Calculated properties

Crystal  Symmetry  System  lab value  Method  Remark  Calculated smallest direct gap [eV]
Ca4P2O  I4/mmm  +1.5% biaxial strain in the (110) plane  -  HSE06@PBE  -  2.446
InAlS3  R-3  -  -  WC  -  1.532
Al₂MgO₆Si  P6̄m2  at 3 GPa  -  rSCAN  -  2.038
MoSe₂Te₂W  P3m1  -  -  DFT-LDA  -  1.124
yttrium scandium indium nitride (Y₂Sc₅InN₈)  Cmmm  [010]–[001] shear strain: +1.5%  -  HSE06 hybrid DFT  -  1.474
beta-GaSe  -  -  smallest direct gap 1.97 eV (powder, diffuse reflectance)  GW (G₀W₀@PBEsol)  -  1.782
orthorhombic H₂Yb  -  [100] axis strained by +2%, remaining dimensions unchanged  -  DFT (PBE)  -  0.366
Ge₃O₈Pb₅  Cm  ε_biax = -3% in the (010) plane, all other strains zero  -  HSE06@PBE  -  1.689
rock salt CaO  -  (001) in-plane biaxial strain of +1%  unstrained CaO (NaCl structure, Fm-3m): smallest direct gap 6.88 eV (2 K, at X)  GW (G₀W₀@PBEsol)  -  6.082
sodium lithium aluminum oxide (NaLiAl₂O₄)  C2/m  [001]–[010] shear strain: +3.6%  -  HSE06@PBE  -  7.374
cubic BaO₃Sn  -  -  smallest direct gap 3.57 eV (cubic perovskite, single crystal, 300 K, STEM-EELS)  optB88-vdW  -  0.929
PbZnSeTe  R3m  on the lattice of CdZnSeTe  -  DFT (PBEsol)  doubtful: the gap is so narrow that the bands may be crossed or inverted  1.042